Calculated properties

crystal, symmetry, case, method, remark, result, experiment
orthorhombic MgGeN2, -, "bismuth atom occupying a magnesium lattice site (BiMg), 12.5% Bi doping", vdW-DF-C09, -, calculated maximum gap around the Fermi energy 1.225 eV; calculated HOMO-LUMO energy gap ΔE_HL 0.171 eV, "MgGeN2 (Pna21): band gap 4.28 eV (film, optical transmittance)"
orthorhombic Rb2PdO2, Cmc2_1, -, DD-RSH-CAM, -, calculated maximum gap around the Fermi energy 4.969 eV; calculated HOMO-LUMO energy gap ΔE_HL 4.969 eV, -
cubic ZnTiF6, Fm-3m, -, DD-r2SCANH, -, calculated maximum gap around the Fermi energy 9.493 eV; calculated HOMO-LUMO energy gap ΔE_HL 9.493 eV, -
Ge3STe2, P1, "As substituting for S (site 2 of 2), 1 in 8", HSE, -, calculated maximum gap around the Fermi energy 0.543 eV; calculated HOMO-LUMO energy gap ΔE_HL 0.000 eV, -
ScRhTe, F-43m, -, HSE, -, calculated maximum gap around the Fermi energy 1.014 eV; calculated HOMO-LUMO energy gap ΔE_HL 1.014 eV, -
orthorhombic ordered In0.8Al0.2P0.8Sb0.2, Imm2, "neutral interstitial lithium atom (Li_i), 30-atom host supercell", r²SCAN, -, calculated maximum gap around the Fermi energy 0.835 eV; calculated HOMO-LUMO energy gap ΔE_HL 0.000 eV, -
monoclinic Na2In2SiS6, Cc, "antimony atom occupying a sulfur lattice site (SbS) (site 1 of 6), 1 out of 24", DFT-LDA, doubtful, calculated maximum gap around the Fermi energy 1.037 eV, "undoped Na2In2SiS6 (monoclinic, Cc): band gap 3.27 eV"
cubic TaCoGe, F-43m, "iridium atom occupying a cobalt lattice site (IrCo), 1 out of 8", HISS, -, calculated maximum gap around the Fermi energy 1.571 eV; calculated HOMO-LUMO energy gap ΔE_HL 1.571 eV, -
rhombohedral MgCd5S2Se4, R3, "neutral cadmium vacancy (VCd) (next to 4 Se), 24-atom host supercell", B3LYP, "doubtful: the moment doesn't fit the electron count, so bands are partly filled on this k-mesh", calculated maximum gap around the Fermi energy 1.469 eV; calculated HOMO-LUMO energy gap ΔE_HL 0.000 eV; total spin moment m_s of the cell 1 μ_B; maximum local spin moment 0.445 μ_B, -
trigonal ScInGaN3, P3m1, -, HSE, -, calculated maximum gap around the Fermi energy 1.948 eV; calculated HOMO-LUMO energy gap ΔE_HL 1.948 eV, -
monoclinic Mg6S5Se, C2/m, "phosphorus atom occupying a sulfur lattice site (PS) (site 2 of 3), 1 out of 20", HSE, -, calculated maximum gap around the Fermi energy 1.953 eV; calculated HOMO-LUMO energy gap ΔE_HL 0.837 eV; total spin moment m_s of the cell 1 μ_B; maximum local spin moment 0.467 μ_B, -
Re2STe3, P-1, "Se substituting for S, 1 in 6", TPSSh, -, calculated maximum gap around the Fermi energy 0.833 eV; calculated HOMO-LUMO energy gap ΔE_HL 0.833 eV, -